Simulation summary

Formula	Space group	System	lab value	Theory	Remark	Result
tetragonal Mg2BiI	#123	-	-	PET-OMat-S (machine-learned potential)	-	elastic constant C11 38.09 GPa; elastic constant C12 55.18 GPa; elastic constant C13 16.75 GPa; elastic constant C33 85.42 GPa; elastic constant C44 14.52 GPa
tetragonal Ti2FeCu	#123	-	-	r2SCAN-L	-	volume 14 Å³/atom
orthorhombic Cd2HfZrN4	#65	-	-	DFT (r2SCAN)	-	theoretical band gap 0.0 eV
SiP2O7	P63/m	+2% biaxial strain in the (0001) plane	-	revTPSS	-	electron effective mass 0.53 m_e
NiCo5Ge3	P63/mcm	-	-	EV93	-	density of states within about 0.4 eV of the Fermi level 1.040 states/eV per atom; spin polarisation near the Fermi level -22.82 %; largest spin moment on one atom 0.817 μB
monoclinic SnGeSe2	#11	-	-	rMS-RPBEl	-	theoretical band gap 0.6 eV
rhombohedral YScIn2N4	#160	-	-	hybrid DFT (HSE06)	-	theoretical band gap 2.1 eV
tetragonal MnNi6Al	#123	-	-	DFT-PBEsol	-	formation energy -0.3 eV/atom
cubic Kr	#225	+3% biaxial strain parallel to (111)	unstrained Kr (solid, Fm-3m): band gap = 11.7 eV (from Wannier series limit, n=2 and 3 lines, optical exciton series)	DD-RSH-CAM	-	theoretical band gap 12.6 eV
tetragonal Y4SnSiS2	#119	-	-	hybrid DFT (HSE06)	-	volume 24 Å³/atom
C10H8N2S	P-1	at 1.5 GPa	-	HISS	-	theoretical band gap 4.3 eV
tetragonal Ni3Pt4Cu	#123	-	-	PBEsol+SOC	-	theoretical band gap 0.0 eV
HfZrTi2S4Se4	C2/m	-	-	DFT (LDA)	doubtful: it includes the strain energy of another functional's geometry	formation energy -1.5 eV/atom
hexagonal CaLa2Ag6	#191	-	-	PET-OMat-S (machine-learned potential)	-	lowest optical phonon at the zone centre (negative if imaginary) 59.01 cm⁻¹
orthorhombic Rb2Cu2STe	#38	+3% uniaxial deformation along [010]	-	DD-RSH-CAM	-	theoretical band gap 3.5 eV
triclinic BiSbS4	#1	P1-ordered, unlike-pair fraction 60%	-	PET-OMAD-S+D3(BJ) (machine-learned potential)	-	volume 21 Å³/atom
perovskite SrVO3	-	-	-	WC	-	density of states within about 0.2 eV of the Fermi level 0.325 states/eV per atom
tetragonal Cu5AgNi2	#139	-	-	WC	-	density of states within about 0.2 eV of the Fermi level 0.593 states/eV per atom
tetragonal Pd5Au	#123	-	-	hybrid DFT (HSE06)	-	elastic constant C33 183.4 GPa; elastic constant C44 52.30 GPa; Poisson's ratio (Hill average) 0.408; longitudinal speed of sound in a polycrystal 4.038 km/s; transverse speed of sound in a polycrystal 1.593 km/s; elastic Debye temperature 216.2 K
rhombohedral SrPbF6	#148	-	-	HSE06+BSE	-	binding energy of the lowest direct exciton 3.325 eV; energy of the lowest bright exciton 3.284 eV; refractive index at 589 nm with excitons 1.522
tetragonal YPdAl5	#123	+0.5% uniaxial deformation along [100]	-	r2SCAN+D3(BJ)-ATM	-	volume 18 Å³/atom
cubic SrHfPb2O6	#216	-	-	GAM	-	volume 15 Å³/atom
Pt2FeSi	Fmmm	-	-	DFT-PBEsol	-	magnetic moment 0.6 μB/atom
triclinic Ta3NbRu2	#2	-	-	HISS	doubtful: it includes the strain energy of another functional's geometry	energy relative to the Amm2 order 6.533 meV/atom
Fe2Pd3Ni3	Pmmm	-3% biaxial strain in the (001) plane	-	DFT (LDA)	-	theoretical band gap 0.0 eV
tetragonal Ba2Ag4InSi3	#115	-	-	LAK	-	formation energy -0.1 eV/atom
SnPtTe4	Imma	-	-	PET-OMat-S (machine-learned potential)	-	shear modulus (Hill average) 14.26 GPa; Young's modulus (Hill average) 36.25 GPa; Poisson's ratio (Hill average) 0.271; longitudinal speed of sound in a polycrystal 2.540 km/s; transverse speed of sound in a polycrystal 1.424 km/s; elastic Debye temperature 148.0 K
rhombohedral Fe4GaGe3	#146	-	-	DFT-PBEsol	-	volume 12 Å³/atom
cubic YB6	#221	-	bulk modulus = 165.9 GPa (cubic CaB6-type, 300 K, synchrotron X-ray diffraction in diamond anvil cell)	DFT (r2SCAN)	-	bulk modulus 179 GPa
orthorhombic TaVIr10	#44	+2.4% biaxial strain parallel to (001)	-	PET-OMat-S (machine-learned potential)	-	volume 15 Å³/atom
orthorhombic CaBF5	#31	-	-	AM05	doubtful: it includes the strain energy of another functional's geometry	formation energy -3.2 eV/atom
β-PbO	-	+1% uniaxial deformation along [010]	unstrained PbO (Pbcm): volume = 19.30 Å³/atom (diffraction)	r2SCAN+rVV10	-	volume 19 Å³/atom